Computed values

## Al3P2As (P3m1)
DFT-PBE results
elastic modulus C13: 36.89 GPa
elastic modulus C33: 155.0 GPa
elastic modulus C44: 40.53 GPa

## Ru3RhCo2Al6 (Cmmm)
PET-OMat-S (machine-learned potential) results
remark: without LO-TO splitting
highest Γ-point phonon frequency: 401 1/cm

## ordered Hf0.25Zr0.75S0.5Se1.5 (Pm)
PBE+D3(BJ) results
V/N: 24 A^3/atom

## MgZnO2 (Cm)
HSE06@PBE results
theoretical Eg: 3.6 eV
experiment: Mg0.5Zn0.5O (alloy): band gap = 4.5 eV (film)

## Al2GaAs3 (I-4m2)
DFT-PBE results
formation energy: -0.4 eV/atom

## cubic WO3, ε_biax = -0.8% in the (110) plane
WC results
E_strain: 2.575 meV per atom
average in-plane stress (tensile positive): -3.740 GPa

## IrPt2NiSi4 (Pm), ε_biax = -0.5% in the (010) plane
DFT-PBE results
average DOS within approximately ±0.2 eV of the Fermi level: 0.247 states/eV per atom

## Bi2FeAlO6 (C2/m)
SevenNet-0 (machine-learned potential) results
V/N: 12 A^3/atom

## Ni8CO (P4/mmm)
DFT-PBEsol results
average DOS within approximately ±0.2 eV of the Fermi level: 1.341 states/eV per atom
spin polarisation near the Fermi level: -41.39 %
maximum local spin moment: 0.642 μ_B

## LaZnSb2 (P4/nmm)
DFT-PBEsol results
average DOS within approximately ±0.2 eV of the Fermi level: 0.408 states/eV per atom

## WMo3O12 (Pm)
rVV10 results
hole conductivity effective mass (directional harmonic mean): 1.772 mₑ

## Al8C3Si3 (Cm)
MACE-MPA-0 (machine-learned potential) results
incompressibility: 101 GPa

## Fe7Ni (C2/m), ε_biax = +1% in the (001) plane
DFT-PBE results
average DOS within approximately ±0.2 eV of the Fermi level: 0.937 states/eV per atom
spin polarisation near the Fermi level: 6.78 %
maximum local spin moment: 2.309 μ_B

## SnSi2O6 (C2)
DFT-PBE results
ρ_calc: 3.358 g cm⁻³
mean distance to the closest neighbouring atom: 1.669 Å
a: 9.362 Å
b lattice parameter: 4.964 Å
lattice parameter c: 5.766 Å
conventional-cell β: 90.75 deg

## LaYO3 (P3m1), +2.4% uniaxial strain along [1-100], other dimensions held
DFT-PBE results
remark: without LO-TO splitting
highest Γ-point phonon frequency: 474 1/cm

## ordered Ba0.5Sr0.5TiO3 (Pm)
rigid-ion Morse (force field) results
remark: doubtful
V/N: 12 A^3/atom

## NbV2WSi8 (Pmmm)
AM05 results
average DOS within approximately ±0.4 eV of the Fermi level: 0.343 states/eV per atom

## PbSn9 (C2)
MACE-MPA-0 (machine-learned potential) results
formation energy: 0.0 eV/atom

## RuNiCo2 (P4/mmm)
DFT-PBEsol results
ρ_calc: 10.38 g cm⁻³
mean distance to the closest neighbouring atom: 2.499 Å
a: 3.556 Å
lattice parameter c: 3.514 Å
⟨dNN⟩ (Co site, 12-fold coordination): 2.504 Å

## B1 AlN
DFT-PBE results
theoretical min. direct gap: 5.408 eV
experiment: AlN (F-43m): smallest direct gap = 5.93 eV (film, spectroscopic ellipsometry)

## Ti2HfCN2 (I4/mmm)
MACE-MPA-0 (machine-learned potential) results
lowest optical-branch frequency at the BZ center (negative for an imaginary mode): 167.8 1/cm

## MgCdHgSe3 (P3m1)
DFT-PBEsol results
elastic modulus C33: 75.94 GPa
elastic modulus C44: 12.58 GPa
Poisson's ratio (Voigt–Reuss–Hill average): 0.367
longitudinal acoustic velocity (polycrystalline average): 3.483 km/s
speed of sound (shear waves, polycrystal): 1.597 km/s
Debye temperature (elastic): 177.0 K

## NbAlN2 (P3m1)
DFT-PBE results
ρ_calc: 5.064 g cm⁻³
mean distance to the closest neighbouring atom: 1.954 Å
a: 3.162 Å
lattice parameter c: 5.600 Å
⟨dNN⟩ (Al site, 4-fold coordination): 1.913 Å

## ordered Ga0.875Al0.125As (Cm), (100)-plane biaxial strain: +2%, cell clamped out of plane
PET-OMAD-S (machine-learned potential) results
E_strain: 8.587 meV per atom
average in-plane stress (tensile positive): 2.885 GPa

## L12 PtAu3, ε = +1% along [111], all other strain components zero
DFT-r2SCAN results
remark: doubtful: the k-mesh, or the interpolation on it, may be too coarse
average DOS within approximately ±0.2 eV of the Fermi level: 0.438 states/eV per atom
average Fermi velocity: 7.160 10⁵ m/s

## Na4AuBiS4 (C2/m)
DFT-PBEsol results
a: 13.93 Å
b lattice parameter: 3.868 Å
lattice parameter c: 11.14 Å
ρ_calc: 4.340 g cm⁻³
mean distance to the closest neighbouring atom: 2.666 Å
conventional-cell β: 127.0 deg

## Mn2SbBr (P3m1)
TPSS results
electronic DOS g(EF): 0.548 states/eV per atom
average Fermi velocity: 1.438 10⁵ m/s
maximum local spin moment: 3.587 μ_B

## Ag3Bi2SbS6 (P-3m1)
HSEsol results
theoretical Eg: 0.7 eV

## one-dimensional long-period superstructure PdCu3 (P4/mmm), shear strain of +1.8% between the [001] and [100] directions
DFT-PBEsol results
average DOS within approximately ±0.4 eV of the Fermi level: 0.300 states/eV per atom
E_strain: 1.175 meV per atom
shear stress: 1.731 GPa

## delafossite PdCoO2 (R-3m), -3% axial strain in the [1-100] direction
DFT-PBEsol results
a: 2.759 Å
lattice parameter c: 17.72 Å
ρ_calc: 8.248 g cm⁻³
mean distance to the closest neighbouring atom: 1.896 Å
smallest first-neighbour distance of oxygen: 1.867 Å
d_max from O to its first coordination shell: 1.985 Å
experiment: unstrained PdCoO2 (delafossite, R-3m): a = 2.83, c = 17.743 Å

## alpha-quartz-type FePO4 (P3121)
SCAN results
remark: not the ground state
maximum local spin moment: 4.108 μ_B
experiment: FePO4 (Pnma): ordered moment = 4.15 μB (for Fe, at 2 K, by neutron diffraction, on a powder)

## CuMoP2S6 (C2)
rev-vdW-DF2 results
formation energy: -0.3 eV/atom